DFT results

optPBE-vdW run on ordered Mg0.5Cd0.5S in I-42d finished: average volume per atom = 24.6 Å³ per atom
r2SCAN+SOC run on CuAu-type AgInS2 finished: average volume per atom = 24.5 Å³ per atom; vs experiment: AgInS2 (R-3m): volume 19.76 Å³/atom (diffraction)
DFT (r2SCAN) run on Ni2AuPb in Fm-3m finished: average volume per atom = 15.3 Å³ per atom
r2SCAN+rVV10 run on Fe3Co4Ge in P4/mmm, under 2 GPa finished: average volume per atom = 11.3 Å³ per atom